r2SCAN meta-GGA run on Fe4NaSb12 skutterudite finished: mean density of states in a window of roughly ±0.4 eV centred on E_F = 0.379 states/eV per atom, electron spin polarization in an energy window around E_F = -74.14 %, highest spin moment of any atom = 1.117 Bohr magnetons; vs experiment: ordered moment 0.25 μB (for Fe)
DFT (PBE) run on perovskite AlTi3C, La replacing Ti, 1-in-24 replacement finished: mean density of states in a window of roughly ±0.4 eV centred on E_F = 0.653 states/eV per atom
DFT (PBEsol) run on La2Mg3Cd5 (Amm2) finished: mean density of states in a window of roughly ±0.4 eV centred on E_F = 0.703 states/eV per atom
DFT-LDA run on silicon-II(001) surface, slab thickness = 7.9 Å finished: mean density of states in a window of roughly ±0.4 eV centred on E_F = 0.414 states/eV per atom